First-principles data

cubic PbTiO₃ (Pm3̄m)
functional: DFT-HSE06
calculated lowest direct band-gap energy E_dir: 2.736 eV

AgBiCl₄, nanosheet, +1% uniaxial strain along the shortest lattice vector
functional: DFT-PBEsol
E_vac − E_VBM: 6.23 eV

Heusler VFe₂Al
functional: PET-OMat-S (machine-learned potential)
remark: without LO-TO splitting
top zone-centre optical mode: 377 1/cm

Cu₂GaAlO₄ (P2/m), 10 GPa
functional: PBE+D2
remark: doubtful
reciprocal of the direction-averaged inverse hole effective mass: 0.982 m₀

ordered Ge₀.₂₅Si₀.₇₅O₂ (C2)
functional: SevenNet-l3i5+D3(BJ) (machine-learned potential)
volume per atom: 14.1 A^3/atom

AlCo₆P₄ (P6̄m2)
functional: PET-OMat-S (machine-learned potential)
remark: without LO-TO splitting
top zone-centre optical mode: 470 1/cm

SnSi₆C₇ (R3m), under uniaxial strain of +1.2% in the [0001] direction
functional: PET-MAD-S 1.6+D3(BJ) (machine-learned potential)
volume per atom: 11.1 A^3/atom

WMoSi4 (P2), +1.5% biaxial strain in the (001) plane
functional: DFT-PBE
remark: doubtful: it includes the strain energy of another functional's geometry
E_strain: -1.397 meV/atom

ordered WS₁.₅Te₀.₅ (Imm2), under uniaxial strain of +1% in the [100] direction
functional: B3LYP
calculated VBM–CBM gap: 1.22 eV

IrCo2NiAl4 (Pmmm)
functional: DFT-r2SCAN
mean density of states in a window of roughly ±0.2 eV centred on EF: 0.276 states/eV per atom
spin polarization near the Fermi level: 26.32 %
maximum local spin moment: 0.830 μB

L12 YTl₃
functional: MACE-MPA-0 (machine-learned potential)
volume per atom: 27.3 A^3/atom
experiment: volume = 25.63 Å³/atom (diffraction)

cubic ZrOS
functional: DFT-PBE
volume per atom: 15.8 A^3/atom
experiment: volume = 15.40 Å³/atom (diffraction)

SbBr₃ (C2/m), under uniaxial strain of -2.4% in the [100] direction
functional: PBE+D3(BJ)
volume per atom: 33.5 A^3/atom
experiment: unstrained SbBr3 (P212121): volume = 34.39 Å³/atom (diffraction)

ZnPbO₂ (P4mm), +2% [100] uniaxial strain, lateral dimensions fixed
functional: rev-vdW-DF2
E_strain: 2.029 meV/atom
σ (uniaxial, tension positive): 2.253 GPa

La₂TaPO₈ (Cm)
functional: DFT-r2SCAN
remark: doubtful: it includes the strain energy of another functional's geometry
heat of formation: -3.15 eV atom⁻¹

C₃Si (P4̄m2), +1% (001) biaxial strain
functional: GW (G₀W₀@PBE)
calculated lowest direct band-gap energy E_dir: 2.688 eV